Calculated properties

We ran GGA-PBEsol on TaSb2VO10 in Amm2 and found that its a is 6.936 Å, its length of lattice vector b is 6.894 Å, its unit-cell edge length c is 9.314 Å, its volumetric mass density is 4.739 g cm⁻³ and its average nearest-neighbor distance is 1.840 Å.
When SrBiSbO6 in P312 (at 10 GPa) is calculated with HSEsol, the theoretical bandgap is 3.43 eV.
When GaN (P63mc) is measured, the band gap is 3.5 eV (wurtzite). We ran optB88-vdW on wurtzite GaN in P6<sub>3</sub>mc and found that its theoretical bandgap is 1.94 eV.
We ran PET-OMat-S (machine-learned potential) on TaVO<sub>4</sub> in P2<sub>1</sub>/c and found that its arithmetic mean of the Voigt and Reuss shear moduli is 98.92 GPa, its VRH-averaged elastic modulus E is 255.7 GPa, its ν (Hill average) is 0.292, its polycrystalline longitudinal elastic wave velocity v<sub>l</sub> is 6.905 km/s, its transverse elastic wave velocity in the polycrystal is 3.740 km/s and its Debye characteristic temperature from elastic data is 549.2 K.
When BaFe<sub>2</sub>HfO<sub>6</sub> in R3 ((10-10) plane strained biaxially by +2%, remaining dimensions unchanged) is calculated with GGA-PBE, the max. atomic spin moment m<sub>s</sub> is 3.758 Bohr magnetons, the E<sub>strain</sub> is 6.138 meV atom⁻¹ and the mean biaxial stress (tension positive) is 3.661 GPa.
Measurements on unstrained Si3N4 (γ, spinel, Fd-3m) find a band gap of 5.05 eV (direct). We ran HSE06@PBE on willemite-II Si3N4 in I-43d (-1.5% uniaxial strain along [111]) and found that its theoretical minimum vertical band gap is 5.596 eV.
When ordered InP<sub>0.5</sub>As<sub>0.5</sub> in P-4m2 (shear strain of +2.4% between the [110] and [001] directions) is calculated with RPBE, the lowest zone-centre optic mode frequency (negative when imaginary) is 59.96 1/cm.
Measurements on PbSe (Fm-3m) at ambient pressure find a volume of 28.67 Å³/atom (298 K, diffraction). We ran GGA-PBE on clausthalite (PbSe) (under an applied pressure of 0.5 GPa) and found that its volume is 29.6 Å³ per atom.